Calculated properties

Formula & Space group & Case & expt. & Theory & Remark & Result \\
\hline
NbVO$_{4}$ & No. 109 & (110) surface, t$_{film}$ = 7.0 Å & - & DFT (PBEsol) & - & surface energy γ 1.02 J/m^2 \\
AuTlI4 & P21/c & sheet, 1 layer & - & GLLB-SC & - & calculated energy band gap 1.35 eV \\
PtPdSe$_{2}$S$_{2}$ & - & sheet & - & PBE0@PBE & doubtful & electron affinity (EA) 3.96 eV \\
Ge2SSe & P21/m & sheet, 1 layer & - & HSE06@PBE & - & electron affinity (EA) 3.10 eV \\
CoPt$_{2}$Ni & No. 47 & - & - & PET-OMat-S (machine-learned potential) & - & shear modulus (VRH average) 94.01 GPa; Young's modulus E in the Hill approximation 242.0 GPa; Voigt-Reuss-Hill Poisson ratio ν$_{VRH}$ 0.287; longitudinal sound speed in the polycrystalline material 4.469 km/s; speed of sound (shear waves, polycrystal) 2.442 km/s; θ$_{D}$^el 341.6 K \\
MgCdZn$_{3}$S$_{5}$ & No. 160 & (11$\bar{2}$0) surface, t$_{film}$ = 3.8 Å & - & DFT-LDA & - & VBM depth below vacuum 6.29 eV \\
MnFe$_{6}$Co & No. 38 & neutral Mn vacancy, supercell of 32 atoms & - & DFT (PBEsol) & - & mean outward relaxation of the nearest neighbours around the defect -0.054 Å; displacement d$_{max}$ of the most displaced host atom 0.084 Å \\
InGa$_{3}$Te$_{2}$S$_{2}$ & No. 156 & Sb substituting for Te (site 2 of 2), 1 in every 8 substituted & - & revPBE+D3(BJ) & doubtful: the moment doesn't fit the electron count, so bands are partly filled on this k-mesh & cell spin magnetic moment 0.550 μ_B; max. atomic spin moment m$_{s}$ 0.195 μ_B \\
GaAl$_{3}$O$_{6}$ & No. 146 & Si substituting for Ga, 1 in every 4 substituted & - & DFT-LDA & - & substitution energy 1.55 eV \\
Zn$_{2}$SSe & No. 186 & (10$\bar{1}$0) surface, t$_{film}$ = 3.4 Å & - & SevenNet-0 (machine-learned potential) & - & surface energy γ 0.25 J/m^2 \\
Cd$_{3}$ZnS$_{2}$Se$_{2}$ & No. 8 & (010) surface, t$_{film}$ = 10.3 Å & - & DFT-LDA & doubtful: it includes the strain energy of another functional's geometry & surface energy γ 0.50 J/m^2 \\
matlockite-type BaFI & No. 129 & Br substituting for I, 1 in every 8 substituted & - & SevenNet-l3i5+D3(BJ) (machine-learned potential) & - & substitution energy -0.47 eV \\
Pt$_{3}$PdBi$_{8}$ & No. 148 & (0001) surface, t$_{film}$ = 11.7 Å & - & DFT (PBE) & - & average nearest-neighbour interatomic distance 2.772 Å; distance between the top and bottom atomic planes of the slab 10.14 Å; smallest interatomic separation 2.713 Å \\
In4CN3 & Pm-3m & - & - & rSCAN & - & near-Fermi-level density of states (DOS, window half-width ≈ 0.4 eV) 0.301 states/eV per atom \\
Hf$_{2}$N$_{2}$S & No. 194 & Si substituting for N, 1 in every 12 substituted & - & DFT (PBE) & doubtful & substitution energy 6.84 eV \\
Sn$_{2}$S$_{3}$Se & No. 26 & sheet, thickness 1 layer & - & PBE+D3(BJ) & doubtful & electron affinity (EA) 5.33 eV \\
IrO2 & P42/mnm & Hf substituting for Ir, 1 in 8 & - & DFT (PBE) & doubtful: it includes the strain energy of another functional's geometry & substitution energy -7.08 eV \\
tetragonal tungsten disilicide & - & (110) surface, t$_{film}$ = 9.1 Å & WSi2 (I4/mmm): work function 4.62 eV & DFT (PBE) & - & electron work function 4.33 eV \\
MgZnO$_{2}$ & No. 8 & (010) surface, t$_{film}$ = 6.5 Å & MgZnO2 (alloy, P63mc): band gap 4.5 eV (film) & HSE06@PBE & - & calculated min. direct gap 3.872 eV \\
CoB (cobalt monoboride) & No. 62 & Fe substituting for Co, 1 in every 16 substituted & - & DFT (PBEsol) & - & lattice constant a 5.083 Å; cell parameter along the b axis 3.052 Å; lattice constant c 3.881 Å; average distance from the dopant site to its 7 nearest neighbors 2.080 Å; change in average atomic volume 0.099 % \\
chalcopyrite zinc germanium arsenide & No. 122 & - & - & DFT (PBE) & - & shear modulus (VRH average) 37.07 GPa; Young's modulus E in the Hill approximation 92.29 GPa; elastic constant C$_{11}$ 94.51 GPa; elastic constant C$_{12}$ 42.78 GPa; elastic constant C$_{13}$ 43.43 GPa; elastic constant C$_{33}$ 93.87 GPa \\
ZrTi$_{3}$O$_{8}$ & No. 21 & - & - & PBEsol0 & - & calculated largest spacing between adjacent energy levels near the Fermi level 4.445 eV; calculated energy gap between occupied and unoccupied states 4.445 eV \\
NbMnGe & P-62m & - & - & MACE-MPA-0 (machine-learned potential) & - & ΔE$_{f}$ -0.37 eV atom⁻¹ \\
Sn$_{3}$Si$_{8}$Ge & No. 157 & - & - & hybrid DFT (HSE06) & - & calculated largest spacing between adjacent energy levels near the Fermi level 0.390 eV; calculated energy gap between occupied and unoccupied states 0.390 eV \\
chalcopyrite CdGeP2 & I-42d & (110) surface, 4.0 Å film & - & SevenNet-l3i5 (machine-learned potential) & - & surface energy γ 0.48 J/m^2 \\
GeCr$_{2}$SiTe$_{6}$ & No. 146 & sheet, 2-layer slab & - & rVV10 & - & max. atomic spin moment m$_{s}$ 2.994 μ_B \\
Li$_{2}$H$_{2}$SO$_{5}$ & No. 4 & - & volume 10.33 Å³/atom (diffraction) & DFT (PBEsol) & - & V/N 10.3 A^3/atom \\
In3Al2PAs4 & R3m & (11-20) surface, 4.2 Å film & - & DFT (PBE) & - & surface energy γ 0.40 J/m^2 \\
PtCuAl4 & I422 & Cd substituting for Al, 1 in 16 & - & DFT (PBE) & - & near-Fermi-level density of states (DOS, window half-width ≈ 0.4 eV) 0.373 states/eV per atom \\
TaNbSSe$_{3}$ & No. 156 & In substituting for Ta, 1 in every 4 substituted & - & PBE+D3(BJ) & - & lattice constant a 3.429 Å; lattice constant c 12.17 Å; average distance from the dopant site to its 6 nearest neighbors 2.727 Å; change in average atomic volume 2.709 % \\
Lu$_{2}$AgTl & No. 225 & - & - & WC & - & near-Fermi-level density of states (DOS, window half-width ≈ 0.4 eV) 0.698 states/eV per atom \\
SnGeSi & No. 12 & (001) surface, hydrogen-terminated film, 5.3 Å thick & - & DFT (PBEsol) & - & VBM depth below vacuum 5.03 eV \\